First-principles data

At the evGW0 level, antimony(III) sulfide (Sb₂S₃) (P2₁/m) shows a calculated band gap E_g of 1.6 eV. Experiment gives Sb2S3 (orthorhombic) a band gap of 1.7 eV (0 K, approximate).

According to HSE, TlLa₂IO₈ (C2/m) has a calculated band gap E_g of 3.1 eV.

At the DD-r2SCANH with spin-orbit coupling level, RaAgTeF (P4/nmm) shows a calculated band gap E_g of 2.5 eV.

According to HSE, NaSbSe2 (Fd-3m) has a calculated band gap E_g of 1.5 eV. When NaSbSe2 (Fm-3m) is measured, the band gap is 1.3 eV (298 K, approximate).

According to r2SCAN+rVV10, LiBeF3 (R-3) has a calculated band gap E_g of 8.3 eV.

According to an optimally tuned hybrid with spin-orbit coupling, AgRh(CO₃)₂ (R-3) has a calculated band gap E_g of 5.3 eV.

According to r2SCAN+D3, butter of antimony (SbCl₃) (Pnma) has a calculated band gap E_g of 4.0 eV.

At the r2SCAN+D4 level, I-gold monobromide shows a calculated band gap E_g of 2.2 eV.

According to HSE, FrLaO2 (P63/mmc) has a calculated band gap E_g of 4.1 eV.

At the r2SCAN+rVV10 level, CaB2C4 (Amm2) shows a calculated band gap E_g of 0.1 eV.

At the HSE level, LiTlAl2Te4 (I422) shows a calculated band gap E_g of 2.4 eV.

According to r²SCAN, sodium trichlorostannate (NaSnCl₃) (R3c) has a calculated band gap E_g of 3.9 eV.

At the r²SCAN level, TiNbC₂ (P6₃/mmc) shows a calculated band gap E_g of 0.0 eV.

According to an optimally tuned hybrid with spin-orbit coupling, CuScS₂ (P3m1) has a calculated band gap E_g of 2.2 eV. Experiment gives it a band gap of 1.8 eV (optical absorption).

At the HSE level, SnB₂O₃F₂ (P31m) shows a calculated band gap E_g of 5.8 eV. When SnB2O3F2 (P31m) is measured, the band gap is 5.1 eV (powder, UV-vis reflectance).

At the HSE level, Tl₅O₂Cl (Pm) shows a calculated band gap E_g of 1.2 eV.

According to G0W0 with spin-orbit coupling, cubic cesium tin tribromide (Pm-3m) has a calculated band gap E_g of 0.8 eV.

At the HSE06+D3 level, HgZnCl4 (P-42c) shows a calculated band gap E_g of 3.9 eV.

According to DD-r2SCANH with spin-orbit coupling, Mg₂ZnAsN (P4/mmm) has a calculated band gap E_g of 0.6 eV.

At the G0W0 with spin-orbit coupling level, silver tantalate (AgTaO₃) (R-3c) shows a calculated band gap E_g of 3.6 eV.

At the HSE level, Mo3Te3I (R-3) shows a calculated band gap E_g of 0.0 eV. In the lab, it shows a band gap of 0 eV (a metal, no gap).

At the HSE level, K3Sc2V3O12 (C2/c) shows a calculated band gap E_g of 4.8 eV.

According to HSE, Cs₂NbO₂N (Pnma) has a calculated band gap E_g of 3.7 eV.

According to HSE, KTlCl2 (Fm-3m) has a calculated band gap E_g of 4.7 eV.

At the rev-vdW-DF2 level, ThNI (P4/nmm) shows a calculated band gap E_g of 2.6 eV.

At the r²SCAN level, YMgIn (P-62m) shows a calculated band gap E_g of 0.0 eV.

According to HSE06+D3, CdInGaS₄ (R3m) has a calculated band gap E_g of 1.4 eV. Experimentally, CdInGaS4 (phase not stated) has a band gap of 2.58 eV (single crystal, 20 K, indirect, optical absorption edge).

At the GGA-PBE level, TiCu₄In (F-43m) shows a calculated band gap E_g of 0.0 eV.

According to HSE, Cu₂GaAlTe₄ (I-4) has a calculated band gap E_g of 1.6 eV. Experiment gives Cu2GaAlTe4 (alloy, I-42d) a band gap of 1.65 eV (film, optical absorption).

According to r2SCAN+D4, AgBiSCl₂ (Cmcm) has a calculated band gap E_g of 1.3 eV.

At the r²SCAN level, LaScF₆ (R-3m) shows a calculated band gap E_g of 5.6 eV.

According to HSE, K₂SrNb₂O₇ (I4/mmm) has a calculated band gap E_g of 3.0 eV.